We ran r2SCAN+rVV10 on trigonal Bi<sub>2</sub>Se in P-3m1 and found that its density is 8.65 g/cm³, its energy above competing phases is 7 meV/atom, its cohesive energy is 2.81 eV/atom and its states at Fermi level is 0.05 per eV per atom. When InAsSe in Pnma is calculated with evGW0, the computed band gap is 1.5 eV. We ran r2SCAN on tetragonal Zr<sub>5</sub>Hg<sub>3</sub> in P4/mmm and found that its energy of formation is -0.2 eV/atom. When a (010)-oriented orthorhombic Sc<sub>2</sub>Ti<sub>3</sub>Ge<sub>4</sub> surface in Pnma is calculated with r2SCAN, the work function is 4.8 eV. We ran r2SCAN on monoclinic BaMn<sub>3</sub>O<sub>6</sub> in C2 and found that its energy of formation is -2.3 eV/atom. When rhombohedral La(HCO<sub>2</sub>)<sub>3</sub> in R3m is calculated with r2SCAN+rVV10, the net moment is 0.0 μB/atom. We ran r2SCAN on a (110)-oriented orthorhombic SrCu<sub>4</sub>Si surface in Cmmm and found that its adsorption energy of whole NH3 in r2SCAN is -0.66 eV. When MnTa4C2S4 in R-3m is calculated with r2SCAN+rVV10, the computed band gap is 0.0 eV. When AsTeS5 in P1 is calculated with r2SCAN+rVV10, the bulk modulus is 10 GPa. We ran r2SCAN on phosphorus dissolved at low concentration in orthorhombic Ir<sub>3</sub>B<sub>2</sub> in Fdd2 and found that its heat of solution of P is -0.66 eV, its heat of solution of P at saturation is 0.77 eV and its change of volume by one atom of P is 6.8 Å³. We ran r2SCAN on monoclinic Sr<sub>3</sub>B<sub>2</sub>S<sub>6</sub> in C2/c and found that its volume is 23 Å³/atom. In the lab, Sr3B2S6 (C2/c) shows a volume of 23.05 Å³/atom (diffraction). We ran HSE06 on LiGdO2 in Pnma and found that its computed least direct gap is 5.98 eV.